{"compound": "hexagonal ZrMoN2", "space_group": "P-6m2", "system": "+3% (0001) biaxial strain, out-of-plane dimension fixed", "method": "LDA", "density of electronic states g(E) within roughly 0.2 eV on either side of the Fermi level [states/eV per atom]": 0.270, "Fermi velocity averaged over the Fermi surface [10⁵ m/s]": 2.276}
{"compound": "cubic GaSn3", "space_group": "Fm-3m", "method": "PBEsol", "remark": "doubtful", "density of electronic states g(E) within roughly 0.2 eV on either side of the Fermi level [states/eV per atom]": 0.571, "Fermi velocity averaged over the Fermi surface [10⁵ m/s]": 11.20}
{"compound": "tetragonal Sn3CGe2", "space_group": "I-4m2", "method": "PBE+D3(BJ)+SOC", "density of electronic states g(E) within roughly 0.2 eV on either side of the Fermi level [states/eV per atom]": 0.150}
{"compound": "monoclinic AuAg3Sn4", "space_group": "P2/m", "system": "using the AuCu3Sn4 cell parameters", "method": "PBEsol", "density of electronic states g(E) within roughly 0.2 eV on either side of the Fermi level [states/eV per atom]": 0.286}
{"compound": "rhombohedral RuNi", "space_group": "R-3m", "system": "-0.8% equibiaxial strain in (0001)", "method": "PW91", "density of electronic states g(E) within roughly 0.2 eV on either side of the Fermi level [states/eV per atom]": 1.404, "Fermi velocity averaged over the Fermi surface [10⁵ m/s]": 3.508, "E_strain [meV/atom]": 3.020, "⟨σ∥⟩ (tension positive) [GPa]": -5.094}
{"compound": "BiTiO3", "space_group": "R3m", "system": "on the lattice of BiAlO3", "method": "AM05", "density of electronic states g(E) within roughly 0.2 eV on either side of the Fermi level [states/eV per atom]": 0.445}
{"compound": "monoclinic InBNSb", "space_group": "Cm", "method": "LDA", "density of electronic states g(E) within roughly 0.2 eV on either side of the Fermi level [states/eV per atom]": 0.319, "Fermi velocity averaged over the Fermi surface [10⁵ m/s]": 6.985}
{"compound": "V2Co3Cu3", "space_group": "C2/m", "system": "-1.5% uniaxial strain along [001]", "method": "RPBE", "density of electronic states g(E) within roughly 0.2 eV on either side of the Fermi level [states/eV per atom]": 0.637}
{"compound": "L12 TaIr3", "method": "PBEsol", "density of electronic states g(E) within roughly 0.2 eV on either side of the Fermi level [states/eV per atom]": 0.361, "Fermi velocity averaged over the Fermi surface [10⁵ m/s]": 6.105, "Voigt–Reuss–Hill shear modulus [GPa]": 226.7, "Young's modulus (Voigt–Reuss–Hill average) [GPa]": 561.0, "elastic constant C11 [GPa]": 579.5, "elastic constant C12 [GPa]": 244.3}
{"compound": "tetragonal Sr2FeNiO6", "space_group": "P4/mmm", "system": "under +2.25% shear between [001] and [100]", "method": "PBE", "density of electronic states g(E) within roughly 0.2 eV on either side of the Fermi level [states/eV per atom]": 0.611, "largest local spin magnetic moment μ_spin [Bohr magnetons]": 2.674, "E_strain [meV/atom]": 1.606, "shear stress [GPa]": 2.031}
{"compound": "cubic Fe5Mn3", "space_group": "Im-3m", "method": "LDA", "density of electronic states g(E) within roughly 0.2 eV on either side of the Fermi level [states/eV per atom]": 1.367, "spin polarization near the Fermi level [%]": 51.59, "largest local spin magnetic moment μ_spin [Bohr magnetons]": 2.015}
{"compound": "hexagonal HfSSe", "space_group": "P6_3mc", "method": "PBE+D3(BJ)", "remark": "doubtful", "density of electronic states g(E) within roughly 0.2 eV on either side of the Fermi level [states/eV per atom]": 0.107}
{"compound": "tetragonal SrRuO3", "space_group": "I4/mcm", "system": "-1% equibiaxial strain in (001)", "method": "PBEsol", "density of electronic states g(E) within roughly 0.2 eV on either side of the Fermi level [states/eV per atom]": 0.523, "spin polarization near the Fermi level [%]": -17.37, "largest local spin magnetic moment μ_spin [Bohr magnetons]": 0.858, "E_strain [meV/atom]": 2.450, "⟨σ∥⟩ (tension positive) [GPa]": -3.159, "lab value": "unstrained SrRuO3 (perovskite, Pnma): ordered moment = 1.4 μB (for Ru, neutron diffraction)"}
{"compound": "AuInNI", "space_group": "R3m", "system": "on the lattice of AuGaNI", "method": "r2SCAN+D3(BJ)", "density of electronic states g(E) within roughly 0.2 eV on either side of the Fermi level [states/eV per atom]": 0.522, "Fermi velocity averaged over the Fermi surface [10⁵ m/s]": 6.004}
{"compound": "InBi", "space_group": "P4/nmm", "system": "-2.4% uniaxial strain along [001]", "method": "PBEsol+SOC", "remark": "doubtful", "density of electronic states g(E) within roughly 0.2 eV on either side of the Fermi level [states/eV per atom]": 0.221}
{"compound": "tetragonal TiWAl2", "space_group": "I4/mmm", "method": "RPBE", "density of electronic states g(E) within roughly 0.2 eV on either side of the Fermi level [states/eV per atom]": 0.555, "Fermi velocity averaged over the Fermi surface [10⁵ m/s]": 4.172}
{"compound": "orthorhombic HfNb3Si4", "space_group": "Pmmm", "system": "at p = 8 GPa", "method": "LDA (VWN)", "density of electronic states g(E) within roughly 0.2 eV on either side of the Fermi level [states/eV per atom]": 0.478}
{"compound": "NaCl-type HgTe", "system": "at p = 0.5 GPa", "method": "WC", "density of electronic states g(E) within roughly 0.2 eV on either side of the Fermi level [states/eV per atom]": 0.537, "Fermi velocity averaged over the Fermi surface [10⁵ m/s]": 8.064, "ΔH relative to P3221 [meV/atom]": -2.12}
{"compound": "tetragonal Na4AuTl3", "space_group": "P-4m2", "method": "PBE", "density of electronic states g(E) within roughly 0.2 eV on either side of the Fermi level [states/eV per atom]": 0.373}
{"compound": "hexagonal NiPt", "space_group": "P-6m2", "method": "PBEsol", "density of electronic states g(E) within roughly 0.2 eV on either side of the Fermi level [states/eV per atom]": 1.704, "Fermi velocity averaged over the Fermi surface [10⁵ m/s]": 2.467, "spin polarization near the Fermi level [%]": -75.72, "largest local spin magnetic moment μ_spin [Bohr magnetons]": 0.849, "lab value": "Ni0.5Pt0.5 (alloy, Fm-3m): ordered moment = 0.28 μB (for Ni, magnetic diffuse neutron scattering)"}
{"compound": "tetragonal TaRuCoAl", "space_group": "P4mm", "system": "at p = 2 GPa", "method": "LDA", "density of electronic states g(E) within roughly 0.2 eV on either side of the Fermi level [states/eV per atom]": 0.570, "Fermi velocity averaged over the Fermi surface [10⁵ m/s]": 3.359}
{"compound": "Zr2CoCu", "space_group": "Pm", "system": "-1.5% uniaxial strain along [001]", "method": "LDA", "density of electronic states g(E) within roughly 0.2 eV on either side of the Fermi level [states/eV per atom]": 0.878, "Fermi velocity averaged over the Fermi surface [10⁵ m/s]": 2.318}
{"compound": "Ge7Sn", "space_group": "R3", "method": "r2SCAN", "density of electronic states g(E) within roughly 0.2 eV on either side of the Fermi level [states/eV per atom]": 0.188}
{"compound": "Al", "space_group": "Im-3m", "method": "revPBE", "density of electronic states g(E) within roughly 0.2 eV on either side of the Fermi level [states/eV per atom]": 0.436, "Fermi velocity averaged over the Fermi surface [10⁵ m/s]": 15.85}
{"compound": "cubic Mg2AuGe", "space_group": "F-43m", "method": "PBE", "density of electronic states g(E) within roughly 0.2 eV on either side of the Fermi level [states/eV per atom]": 0.509, "Fermi velocity averaged over the Fermi surface [10⁵ m/s]": 8.220}
{"compound": "PtNi3Ge4", "space_group": "P4/mmm", "system": "at 10 GPa", "method": "PBEsol", "density of electronic states g(E) within roughly 0.2 eV on either side of the Fermi level [states/eV per atom]": 0.473}
{"compound": "rhombohedral CrZnTe2", "space_group": "R-3m", "method": "WC", "remark": "not the ground state", "density of electronic states g(E) within roughly 0.2 eV on either side of the Fermi level [states/eV per atom]": 0.441, "Fermi velocity averaged over the Fermi surface [10⁵ m/s]": 4.423, "spin polarization near the Fermi level [%]": 3.07, "largest local spin magnetic moment μ_spin [Bohr magnetons]": 3.157}
{"compound": "CoPd5Br2", "system": "sheet", "method": "PBEsol", "density of electronic states g(E) within roughly 0.2 eV on either side of the Fermi level [states/eV per atom]": 1.200, "spin polarization near the Fermi level [%]": -52.25, "largest local spin magnetic moment μ_spin [Bohr magnetons]": 2.344}
{"compound": "V2AlC MAX phase", "space_group": "P63/mmc", "system": "at 3 GPa", "method": "LDA", "density of electronic states g(E) within roughly 0.2 eV on either side of the Fermi level [states/eV per atom]": 0.520}
{"compound": "tetragonal Ti2Ag", "space_group": "I4/mmm", "system": "uniaxial [110] strain of +3%", "method": "PBEsol", "density of electronic states g(E) within roughly 0.2 eV on either side of the Fermi level [states/eV per atom]": 0.622, "Fermi velocity averaged over the Fermi surface [10⁵ m/s]": 3.576, "E_strain [meV/atom]": 3.012, "uniaxial stress σ (positive in tension) [GPa]": 2.159}
{"compound": "orthorhombic Ni2GaAs", "space_group": "Pmc2_1", "system": "+2% equibiaxial strain in (001)", "method": "PBEsol", "density of electronic states g(E) within roughly 0.2 eV on either side of the Fermi level [states/eV per atom]": 0.383, "E_strain [meV/atom]": 4.554, "⟨σ∥⟩ (tension positive) [GPa]": 2.643}
{"compound": "trigonal NiCo5Pd2", "space_group": "P3m1", "system": "-1.5% equibiaxial strain in (0001)", "method": "PBE", "density of electronic states g(E) within roughly 0.2 eV on either side of the Fermi level [states/eV per atom]": 0.907, "spin polarization near the Fermi level [%]": -59.38, "largest local spin magnetic moment μ_spin [Bohr magnetons]": 1.734}